Calculated properties

HSE run on orthorhombic BaF2 finished: calculated smallest valence-to-conduction band gap at the same k-point = 9.188 eV [measured: BaF2 (fluorite, Fm-3m): smallest direct gap 11.0 eV (single crystal, Γ15-Γ1 interband transition, above exciton peak, reflection spectra)]
GW (G0W0 from LDA) run on ScCuS2 in P3m1, no. 156 finished: calculated band gap = 1.8 eV [measured: band gap 2.05 eV (powder, diffuse reflection spectroscopy)]
SCAN run on Sb in Pm-3m, no. 221 finished: K_0 = 62 GPa [measured: Sb (rhombohedral, R-3m): bulk modulus 38.2 GPa]
HSE06@PBE run on SnGe3O8 in Immm, no. 71 finished: calculated band gap = 3.0 eV
rVV10 run on SbB3N4 in Imm2, no. 44 finished: density = 3.170 g/cm3, average nearest-neighbor distance ⟨d_NN⟩ = 1.489 Å, cell length a = 2.645 Å, lattice parameter b = 13.36 Å, c lattice constant = 6.235 Å, average distance from the Sb site to its 3 nearest neighbors = 2.272 Å
GGA-PBE run on TaNb3N4 in Pmm2, no. 25 finished: atomic volume = 11 Å³/atom
GGA-PBE run on YMn6Ga6 in Immm, no. 71 finished: formation energy per atom = -0.2 eV/atom
GGA-PBEsol run on Cu2SnS3 in Cm, Cm order (remark: doubtful: it includes the strain energy of another functional's geometry) finished: energy relative to the Cc ordering = 57.83 meV per atom
r²SCAN run on Sn2GeSi in Pmm2, no. 25 finished: distance from Ge to its farthest first-shell neighbor = 2.644 Å
LAK run on Y2In2AlN5 in R-3m, no. 166 finished: calculated band gap = 2.2 eV
r²SCAN run on Fe3PtPdNi in Pmm2, no. 25 finished: D(E) averaged from about 0.2 eV below to about 0.2 eV above E_F = 0.547 states/eV per atom, spin polarization around the Fermi energy = -57.29 %, largest local spin magnetic moment μ_spin = 3.361 Bohr magnetons
HSE06@PBE run on CdZn3S2Se2 in P3m1, at 8 GPa finished: calculated smallest valence-to-conduction band gap at the same k-point = 1.870 eV
LAK run on 4H-SiC in P63mc, no. 186, relaxed from P63mc (remark: doubtful: it includes the strain energy of another functional's geometry) finished: relative total energy (R3m phase taken as zero) = 0.32 meV per atom
PBE+D3(BJ) run on W2S3Se in P3m1, at 4.5 GPa (remark: without LO-TO splitting) finished: highest-frequency Γ mode without LO–TO splitting = 443 cm⁻¹
GGA-PBE run on CsBa2AsCl2 in P-6m2, no. 187, under uniaxial strain of +1.5% in the [11-20] direction (remark: without LO-TO splitting) finished: highest-frequency Γ mode without LO–TO splitting = 159 cm⁻¹
revPBE run on V2S5 in I4/mmm, no. 139 (remark: doubtful: it includes the strain energy of another functional's geometry) finished: formation energy per atom = -0.3 eV/atom